Within r2SCAN, ordered Al0.5Ga0.5H3 (#74) is found to have a formation enthalpy of 0.11 eV atom⁻¹.
Within PBE, SnTi2HfO8 (#156) is found to have a formation enthalpy of -2.63 eV atom⁻¹.
Within PBE, AlGa2In3N6 (#8) (remark: doubtful: it includes the strain energy of another functional's geometry) is found to have a formation enthalpy of -0.24 eV atom⁻¹.
Within PBEsol, Ti4Fe3Co (Im-3m) is found to have a formation enthalpy of -0.46 eV atom⁻¹.
Within r2SCAN, Sn6Nb6Y (#191) is found to have a formation enthalpy of -0.36 eV atom⁻¹.
WS2 (#194) was studied in PBE+D3(BJ), where its formation enthalpy equals -0.96 eV atom⁻¹. In the lab, WS2 (P63/mmc) shows a formation enthalpy of -259.4 kJ/mol, or -0.8962 eV/atom (thermochemical tables).
Within MACE-MPA-0 (machine-learned potential), FeCo2Pt3 (P4/mmm) is found to have a formation enthalpy of -0.13 eV atom⁻¹.
rock-salt SrSe (Fm-3m) was studied in LAK (remark: doubtful: it includes the strain energy of another functional's geometry), where its formation enthalpy equals -2.30 eV atom⁻¹. Measurements on SrSe (Fm-3m) find a formation enthalpy of -395.8 kJ/mol (powder, 298.15 K, aqueous solution calorimetry).
A 2D sheet of MoTaSe4 (#8) (1-layer) was studied in r2SCAN+rVV10 (remark: doubtful: it includes the strain energy of another functional's geometry), where its formation enthalpy equals -0.75 eV atom⁻¹.
AgPb4O4Cl (P4/n) was studied in LDA (remark: doubtful: it includes the strain energy of another functional's geometry), where its formation enthalpy equals -1.07 eV atom⁻¹.
Within PBE+D3, ZnCdMgS2O (#36) (remark: doubtful: it includes the strain energy of another functional's geometry) is found to have a formation enthalpy of -1.25 eV atom⁻¹.
Within PBE, ordered Zr0.5Ti0.5GeSi (#5) (remark: doubtful: it includes the strain energy of another functional's geometry) is found to have a formation enthalpy of -0.47 eV atom⁻¹.